DFT results

Compound & Space group & Case & Functional & Remark & Static ε$_r$ & experiment \\
\hline
MgZnC$_4$N$_4$S$_4$ & I-4, #82 & - & DFT (PBEsol) & - & 4.0 & - \\
tetragonal BaO$_2$ & I4/mmm, #139 & ε_[001] = +1.5%, uniaxial & DFT (PBEsol) & - & 16.5 & unstrained BaO2 (I4/mmm): static permittivity = 10.7 (298 K, at 2 MHz) \\
ZnTe & F-43m, #216 & - & r2SCAN meta-GGA & - & 10.5 & static permittivity = 9.7 (cubic, 298 K) \\
KRbSrCd$_2$S$_4$ & Cm, #8 & - & DFT (PBEsol) & - & 11.1 & - \\
PbZrO3 & R-3 & - & DFT (PBEsol) & - & 19.5 & PbZrO3 (Pbam): static permittivity = 200 (ceramic, at 1 MHz) \\
Ba$_2$AlGa$_3$O$_8$ & P1, #1 & - & r2SCAN meta-GGA & - & 12.1 & - \\
RbKAlF$_5$ & Pmmm, #47 & - & r2SCAN meta-GGA & - & 5.1 & - \\
MgAl$_2$O$_4$ spinel & Fd-3m, #227 & ε_[111] = -1.2%, uniaxial & DFT (PBEsol) & - & 8.2 & unstrained MgAl2O4 (spinel, Fd-3m): static permittivity = 8.6 (ceramic, plasma-sprayed free-standing coating, at 10 kHz) \\
K$_2$Ca$_2$BiAs & P4mm, #99 & -0.75% equibiaxial strain in (001) & r2SCAN meta-GGA & - & 13.7 & - \\
BaCu$_2$O$_2$ & I4$_1$/amd, #141 & - & r²SCAN+D4 & - & 14.6 & - \\
CaHN & Pnma, #62 & at the lattice parameters of SrHN & r2SCAN meta-GGA & - & 52.0 & - \\
CaAl2B2O7 & R32 & - & r2SCAN meta-GGA & - & 5.2 & - \\
MgZn4S2Se3 & R3m & - & DFT (PBEsol) & - & 9.3 & - \\
B$_2$PAs & Pmc2$_1$, #26 & - & DFT (PBEsol) & doubtful & 9.7 & - \\
Ca$_4$TeSF$_4$ & C2/m, #12 & at the lattice parameters of Ca$_4$SeSF$_4$ & DFT (PBEsol) & - & 10.0 & - \\
Mg$_2$SiO$_4$ & P-3m1, #164 & ε_[1-100] = +2.4%, uniaxial & DFT (PBEsol) & - & 8.5 & unstrained Mg2SiO4 (forsterite, orthorhombic, Pnma): static permittivity = 6.2 \\
Cs$_6$OPo$_2$ & P-3m1, #164 & - & DFT (PBEsol) & - & 11.5 & - \\
ordered Al$_{0.5}$In$_{1.5}$O$_3$ & R3, #146 & - & DFT (PBEsol) & - & 13.3 & - \\
ScAlWO$_6$ & P-31c, #163 & - & r2SCAN meta-GGA & doubtful: two programs disagree under PBEsol & 36.7 & - \\
zinc-blende BeSe & F-43m & at 5 GPa & PBEsol+D3(BJ) & - & 7.4 & - \\
Li$_3$PSe$_4$ & Pmn2$_1$, #31 & under 6 GPa pressure & DFT (PBEsol) & - & 9.6 & - \\
beta-NaFeO2-type MgSiN$_2$ & - & under biaxial strain of +1.6% in the (001) plane, other dimensions fixed & DFT (PBEsol) & - & 9.3 & unstrained MgSiN2 (Pna21): static permittivity = 9.5 (powder) \\
Li$_2$NaTaS$_4$ & P-42m, #111 & +3% equibiaxial strain in (001) & r2SCAN meta-GGA & - & 3.7 & - \\
RbClF$_2$ & R-3m, #166 & at the lattice parameters of KClF$_2$ & DFT (PBEsol) & - & 5.1 & - \\
LuTi$_2$TaO$_8$ & I-4m2, #119 & - & DFT (PBEsol) & - & 21.0 & - \\
SrMg$_2$H$_6$ & P4/mmm, #123 & - & DFT (PBEsol) & - & 9.6 & - \\
ScBiS$_3$ & R3c, #161 & - & r2SCAN meta-GGA & - & 39.4 & - \\
Ba$_2$AuP & Fm-3m, #225 & +1.5% equibiaxial strain in (111) & r2SCAN meta-GGA & - & 34.1 & - \\
ordered In$_{0.25}$Al$_{0.75}$P & P3m1, #156 & under +2.25% shear between [0001] and [1-100] & r2SCAN meta-GGA & - & 10.1 & - \\
Sr$_2$NF & R-3m, #166 & - & DFT (PBEsol) & - & 24.5 & - \\
ilmenite-type ZnSiO$_3$ & R-3, #148 & under 5 GPa pressure & DFT (PBEsol) & - & 12.2 & - \\
AuAsO2 & P21/m & - & DFT (PBEsol) & - & 28.0 & - \\